Simulation summary

GaAl4P5 in Imm2, orthorhombic
functional: PBE+D3(BJ)
hole mass (harmonic mean over directions): 0.323 m_e

HfZr2GeO8 in Amm2, orthorhombic
functional: LAK
calculated band gap: 3.42 eV

Ba2SrTi3O9 in Cmmm, orthorhombic, -2.4% uniaxial strain along [100]
functional: DFT-r2SCAN
volume: 12.4 Å³/atom

awaruite (FeNi3)
functional: DFT-PBEsol
net magnetic moment: 1.20 μB/atom
experiment: saturation moment per atom 1.2 μB (Cu3Au type, 0 K, ordered state)

B1 PbS
functional: DFT-PBE
remark: doubtful; without LO-TO splitting
highest zone-center phonon frequency: 44 cm-1
experiment: highest zone-centre phonon 65 cm⁻¹ (at 300 K)

CrSbI in P-6m2, hexagonal, on the lattice of WSbI
functional: rev-vdW-DF2
density of states within about 0.2 eV of the Fermi level: 0.895 states/eV per atom
spin polarisation near the Fermi level: -14.33 %
largest spin moment on one atom: 2.873 μB

Mg2SeS in P4/mmm, tetragonal
functional: r2SCAN+rVV10
calculated band gap: 2.80 eV

Mg2ZnO3 in I4/mmm, +3% shear strain between [001] and [110]
functional: DFT-r2SCAN
calculated band gap: 3.10 eV